{"formula": "InBiTe2", "sg": "R3m", "xc": "HSE06", "calculated minimum direct band gap [eV]": 0.563, "hole effective mass (harmonic mean over directions) [mₑ]": 0.185}
{"formula": "HgBiOSe", "sg": "C2, monoclinic", "xc": "TM", "remark": "doubtful", "calculated minimum direct band gap [eV]": 1.419}
{"formula": "HgZn3S2Se2", "sg": "Pm", "xc": "HSE06", "calculated minimum direct band gap [eV]": 1.819}
{"formula": "burnt lime", "sg": "P63/mmc, hexagonal", "xc": "HSE06", "calculated minimum direct band gap [eV]": 5.139, "lab value": "CaO (NaCl structure, Fm-3m): smallest direct gap 6.88 eV (2 K, at X)"}
{"formula": "InGa2Al3As4Sb2", "sg": "Cm", "case": "+3% uniaxial strain along [100], other dimensions held", "xc": "HSE06", "calculated minimum direct band gap [eV]": 0.654}
{"formula": "Pt3TeS2Se3", "sg": "Cm, monoclinic", "case": "uniaxially strained by -3% along [010]", "xc": "HSE12s", "calculated minimum direct band gap [eV]": 1.058}
{"formula": "Sn3PtS7Te", "sg": "R3m, rhombohedral", "xc": "HSE06", "calculated minimum direct band gap [eV]": 1.085}
{"formula": "tetragonal perovskite lead(II) titanate", "case": "uniaxially strained by +1.5% along [110]", "xc": "HLE16", "calculated minimum direct band gap [eV]": 2.227}
{"formula": "alpha-beryllium monoxide", "case": "-2% equibiaxial strain in (10-10)", "xc": "PBEsol", "calculated minimum direct band gap [eV]": 7.715, "lab value": "unstrained BeO (wurtzite, P63mc): band gap 10.5 eV (approximate value)"}
{"formula": "h-boron nitride", "xc": "HSE06", "calculated minimum direct band gap [eV]": 6.031, "lab value": "BN (hexagonal (layered), P63/mmc): smallest direct gap 6.42 eV (film, 300 K, photocurrent excitation spectroscopy)"}
{"formula": "zinc-blende mercury(II) telluride", "case": "under 4 GPa pressure", "xc": "r2SCANh", "calculated minimum direct band gap [eV]": 0.204, "lab value": "HgTe (F-43m) at ambient pressure: band gap 0 eV (a semimetal, at an unstated temperature)"}
{"formula": "HgGa2S2Se2", "sg": "C2, monoclinic", "case": "shear strain of +3% between the [100] and [010] directions", "xc": "ωB97X", "calculated minimum direct band gap [eV]": 6.402}
{"formula": "LiInAs", "sg": "P-3m1", "xc": "B1WC", "calculated minimum direct band gap [eV]": 0.635}
{"formula": "rock-salt sodium bromide", "case": "+2% [110] uniaxial strain, lateral dimensions fixed", "xc": "GW (G0W0@PBE)", "calculated minimum direct band gap [eV]": 6.654, "lab value": "unstrained NaBr (Fm-3m): band gap 7.1 eV"}
{"formula": "ordered AlAs0.4Sb0.6", "sg": "R3m, rhombohedral", "case": "constrained to the Ga5As2Sb3 lattice", "xc": "HSE06", "calculated minimum direct band gap [eV]": 1.132}
{"formula": "Cs2AgRhF6", "sg": "Fm-3m, cubic", "case": "constrained to the Cs2KRhF6 lattice", "xc": "PBEsol", "calculated minimum direct band gap [eV]": 1.074}
{"formula": "MgZn3O4", "sg": "P-4m2", "xc": "LMBJ", "calculated minimum direct band gap [eV]": 3.177, "lab value": "MgZn3O4 (alloy, P63mc): band gap 3.83 eV (film, optical absorption)"}
{"formula": "Pb4SnS4Se", "sg": "R-3m, rhombohedral", "case": "+1% equibiaxial strain in (0001)", "xc": "HSE06", "calculated minimum direct band gap [eV]": 0.615, "strain energy per atom [meV per atom]": 1.387, "direction-averaged in-plane stress σip (positive for tension) [GPa]": 0.827}
{"formula": "Rb3YBr6", "sg": "R-3", "xc": "HSE06", "calculated minimum direct band gap [eV]": 5.647}
{"formula": "Ti2Pt2GeSn", "sg": "R3m, rhombohedral", "xc": "HSE06", "calculated minimum direct band gap [eV]": 1.756}
{"formula": "Cd3Pb2STe4", "sg": "R3m, rhombohedral", "case": "constrained to the Cd3Hg2STe4 lattice", "xc": "r2SCAN+rVV10", "calculated minimum direct band gap [eV]": 0.971}
{"formula": "KZrF5", "sg": "Immm, orthorhombic", "case": "-1.5% equibiaxial strain in (001)", "xc": "PBEsol", "calculated minimum direct band gap [eV]": 6.136}
{"formula": "ZnHfN2", "sg": "P3m1, trigonal", "xc": "rev-vdW-DF2", "calculated minimum direct band gap [eV]": 2.484}
{"formula": "AlBNP", "sg": "Pmc21", "case": "+3% biaxial strain in the (001) plane, other dimensions held", "xc": "LMBJ", "calculated minimum direct band gap [eV]": 1.411}